When orthorhombic ScPdGa (space group Pnma) is calculated with LDA (remark: doubtful: it includes the strain energy of another functional's geometry), the E_form is -0.89 eV/atom.

We ran vdW-DF-cx on hexagonal tungsten(IV) telluride (WTe₂) (space group P-6m2) and found that its me* is 0.45 m₀.

When tetragonal TaNb₄ (001) (space group I4/m) (6.5 Å thick) is calculated with HSE06, the workfunction is 3.50 eV.

When a freestanding sheet of monoclinic TiSn₃S₂Se₆ (space group Cm) (1-layer) is calculated with r2SCAN+rVV10+SOC (remark: doubtful: it includes the strain energy of another functional's geometry), the E_form is -0.60 eV/atom.

When cubic Cs₂KTiF₆ (space group Fm-3m) is calculated with HISS, the highest spin moment of any atom is 0.794 μB.

We ran HSE06 on tetragonal HfAuAg (110) (space group P4/mmm) (9.9 Å thick) and found that its workfunction is 4.52 eV.

When Ag3Cu (space group P4/nmm) is calculated with r2SCAN+D3(BJ)-ATM, the volume per atom is 15.6 A^3/atom.

We ran MACE-MPA-0 (machine-learned potential) on orthorhombic Ti₄Ag₃Au₃ (space group Cmmm) and found that its E_form is -0.16 eV/atom.

When triclinic In₂Ga₆AsSe₇ (space group P1) (large pair separation) is calculated with HSE06+D3(BJ), the theoretical max. energy gap near EF is 0.632 eV.

We ran HSEsol on tetragonal NdNi₂P₂ (space group I4/mmm) and found that its net magnetization is 0.60 μB per atom.

We ran r2SCAN on epsilon-diindium trisulfide and found that its volume per atom is 22.3 A^3/atom. Experimentally, it has a volume of 21.83 Å³/atom (diffraction).

When a neutral As vacancy (site 2 of 5) in monoclinic InAl₅As₅Sb (space group Cm) (simulation box of 36 atoms) is calculated with HSE06 (remark: doubtful), the theoretical max. energy gap near EF is 0.597 eV, the total spin magnetic moment of the cell is 0.500 μB and the highest spin moment of any atom is 0.035 μB.

We ran HISS on monoclinic Mg₂CdZnSe₄ (010) (space group Cm) (4.2 Å thick) (remark: doubtful: it includes the strain energy of another functional's geometry) and found that its surface energy is 0.35 J/m2.

We ran PBEsol on the (100) surface of K2PtH4 (space group P42/mnm) (13.9 Å film) and found that its VBM depth below vacuum is 4.87 eV.

We ran r2SCAN on B substituting for N (next to 3 Hf and 3 Nb) in HfNbN2 (space group P-6m2) (1 in 24) and found that its cell parameter a is 3.067 angstrom, its cell length c is 16.48 angstrom, its mean dopant–neighbour distance over the 6 closest atoms is 2.243 angstrom and its relative change in volume per atom is 0.646 %.

We ran HSE06 on tetragonal SrNi₂P₂ (100) (space group I4/mmm) (15.6 Å thick) (remark: doubtful: it includes the strain energy of another functional's geometry) and found that its surface energy is 1.01 J/m2.

When tetragonal Sc₅RhIn₄ (space group P4/mmm) is calculated with r2SCAN, the highest spin moment of any atom is 0.441 μB.

When tetragonal U₂Pt₂Sn (space group P4/mbm) is calculated with rVV10, the E_form is -0.66 eV/atom.

We ran r2SCAN on Fe substituting for Cu in cubic perovskite potassium trifluorocuprate(II) (substitution level 1/7) (remark: doubtful: two programs disagree under PBEsol) and found that its DOS within ~0.4 eV of EF is 0.163 states/eV per atom and its total spin magnetic moment of the cell is 0.000 μB.

When orthorhombic nickel(II) metavanadate (NiV₂O₆) (space group Amm2) is calculated with mBEEF (remark: doubtful), the mh* (harmonic average over directions) is 2.742 m₀.

We ran rigid-ion Morse (force field) on ilmenite-type calcium metastannate (10-11) (9.1 Å thick) and found that its surface energy is 1.64 J/m2.

When MgCdHf2Ti2O10 (space group Cm) is calculated with r2SCAN, the volume per atom is 12.8 A^3/atom.

When monoclinic RbTlIn₂Cl₄ (space group P2/m) is calculated with PBEsol0+SOC, the volume per atom is 32.5 A^3/atom.

When a neutral Sb vacancy in triclinic AuSbS₂ (space group P-1) (vs. pure elements, 32 atoms/cell) is calculated with rVV10, the ΔEf is 1.95 eV.